Simulation summary

compound & symmetry & system & theory & remark & result & lab value \\
\hline
monoclinic FeAsO4 & P21/c & - & r²SCAN & - & site magnetic moment (max.) 3.79 Bohr magnetons; magnetization 0.00 T; energy of the lowest non-ferromagnetic order relative to the ferromagnetic state -50 meV per magnetic atom & ordered moment = 4.01 μB (for Fe, 4.2 K, time-of-flight neutron powder diffraction) \\
LaAuTe2 & P3m1 & no spin & r²SCAN & - & enthalpy of formation -1.12 eV per atom & - \\
ScAuGe & P63mc & - & LDA & - & atomic volume 17.7 Å³/atom & volume = 18.34 Å³/atom (diffraction) \\
BiIn$_{2}$ & #194 & - & r²SCAN & - & rigidity modulus 6 GPa; Young modulus 17 GPa & - \\
Heusler-type Mn$_{3}$Si & - & - & r²SCAN & - & rigidity modulus 83 GPa; Young modulus 217 GPa & - \\
WC-type HfS & P-6m2 & - & r²SCAN & - & density ρ 10.21 g cm⁻³; energy above the convex hull of competing phases -149 meV/atom; E$_{coh}$ 6.35 eV per atom; N(E$_{F}$) 0.06 per eV per atom & - \\
GaZr$_{2}$N & #194 & - & the RPA on formation and cohesion (on r2SCAN's orbitals) & from hcp Zr & formation energy in the random phase approximation -1.22 eV per atom & - \\
GaOF & #92 & - & optB86b-vdW & - & enthalpy of formation -2.29 eV per atom & - \\
Ag$_{2}$SiS$_{3}$(0 0 1) surface & #14 & - & r²SCAN & may be polar & specific surface energy 0.65 J/m² & - \\
AlNi$_{7}$As$_{2}$ & #139 & - & r2SCAN+DMFT at 600 K with a fixed double counting & - & relative DMFT spectral weight of the magnetic ions at the poorer gap edge (taken as 0 for no gap or a gap set by a wide band) 0.00 % & - \\
Fe$_{9}$O$_{10}$ & #2 & - & r2SCAN+U+rVV10 & - & density ρ 5.60 g cm⁻³; energy above the convex hull of competing phases 35 meV/atom & - \\
Cu$_{2}$Ta(10$\bar{1}$1) surface & #191 & - & r²SCAN & - & electron work function 4.42 eV & - \\
2H-FeCuO$_{2}$ & #194 & - & r²SCAN & - & net magnetization 0.00 μB/atom & FeCuO2 (delafossite, rhombohedral, R-3m): saturation moment per atom = 1.25 μB (powder, in a saturating field, 8 K, pulsed-field magnetization) \\
IrFe$_{2}$ & #139 & - & r²SCAN & - & B$_{0}$ 221 GPa & - \\
OsTcNb$_{2}$ & #225 & - & the RPA on formation and cohesion (on r2SCAN's orbitals) & - & atomisation energy per atom within the random phase approximation (RPA) 7.68 eV per atom; formation energy in the random phase approximation -0.30 eV per atom & - \\
Pd$_{6}$FeMn & #123 & - & PBEsol+DMFT at 600 K with a fixed double counting, paramagnetic & - & E$_{g}$ (DMFT, paramagnetic) 0.0 eV; instantaneous local moment from dynamical mean-field theory 4.226 Bohr magnetons; DMFT persistent local moment 4.15 Bohr magnetons & - \\
Ir$_{3}$CaB$_{2}$(0001) surface & #191 & - & r²SCAN & - & electron work function 3.44 eV & - \\
NdTh5 & P4/mmm & (110) surface & r²SCAN & - & electron work function 3.27 eV & - \\
AlNi$_{2}$Dy$_{2}$ & #71 & - & r²SCAN & 4f moments left out & net magnetization 0.00 μB/atom & - \\
AlBa$_{4}$SbO$_{8}$ & #65 & - & diffusion Monte Carlo on cohesion (with LDA's fixed nodes) & - & diffusion Monte Carlo cohesive energy 5.36 eV per atom & - \\
Mn$_{7}$C$_{3}$ & #62 & - & r²SCAN & - & density ρ 6.83 g cm⁻³; energy above the convex hull of competing phases 86 meV/atom; E$_{coh}$ 4.54 eV per atom; N(E$_{F}$) 0.51 per eV per atom & density = 7.35 g/cm³ (X-ray density) \\
LiNb2O5 & Cmcm & (001) surface & r²SCAN & - & specific surface energy 0.83 J/m² & - \\
SiTe & #160 & - & r2SCAN+rVV10 & - & B$_{0}$ 42 GPa & - \\
Sr3FeO6 & P21/c & (11-1) surface & r²SCAN & - & specific surface energy 0.49 J/m² & - \\
Fe$_{5}$Ge$_{2}$ & #166 & - & r²SCAN & - & density ρ 8.20 g cm⁻³; energy above the convex hull of competing phases 51 meV/atom; E$_{coh}$ 4.46 eV per atom; N(E$_{F}$) 0.45 per eV per atom & - \\
Y3Os & Pnma & - & r²SCAN & - & rigidity modulus 31 GPa; Young modulus 80 GPa & - \\
MgSr$_{2}$BaSi$_{2}$O$_{8}$ & #164 & - & r²SCAN & - & atomic volume 13.1 Å³/atom & - \\
Sc6Rh7Al16 & Fm-3m & - & r²SCAN & - & density ρ 5.07 g cm⁻³; energy above the convex hull of competing phases 4 meV/atom; E$_{coh}$ 5.02 eV per atom; N(E$_{F}$) 0.47 per eV per atom & - \\
VBa$_{2}$O$_{4}$ & #14 & - & r2SCANh & the magnetic order is undecided & site magnetic moment (max.) 0.69 Bohr magnetons; magnetization 0.10 T; energy of the lowest non-ferromagnetic order relative to the ferromagnetic state -1 meV per magnetic atom & - \\
MgNa$_{2}$H$_{4}$ & #139 & - & r2SCAN+rVV10 & - & density ρ 1.45 g cm⁻³; energy above the convex hull of competing phases 18 meV/atom; E$_{coh}$ 2.21 eV per atom & - \\
NiCrO4 & P2/c & - & HSE06 & - & site magnetic moment (max.) 1.65 Bohr magnetons; magnetization 0.00 T; energy of the lowest non-ferromagnetic order relative to the ferromagnetic state -15 meV per magnetic atom & - \\
RuScSr$_{2}$O$_{6}$ & #2 & pH: 7 & a Pourbaix diagram (r2SCAN, with tabulated energies of ions and oxides) & - & ΔG$_{pbx}$ (pH 7, 1.23 V) 0.15 eV per atom; proportion of atoms other than O and H forming aqueous or gaseous species at 1.23 V and pH 7 50 %; PBR based on oxygen-containing solid products (pH 7, 1.23 V) 0.5 & - \\